formula & space group & system & functional & volume [Å³/atom] & expt. \\
\hline
Zr4GaSnN2 & P-6m2 & - & MACE-MPA-0 (machine-learned potential) & 17 & - \\
Zn5S4Te & R3m & under 4.5 GPa pressure & r2SCAN & 20 & - \\
Y2ZnIn & P4/mmm & - & r²SCAN+rVV10+SOC & 24 & - \\
kesterite Cu2ZnSnS4 & - & under uniaxial strain of +1% in the [001] direction & PBEsol & 19 & unstrained Cu2ZnSnS4 (I-4): volume = 20.02 Å³/atom (293 K, diffraction) \\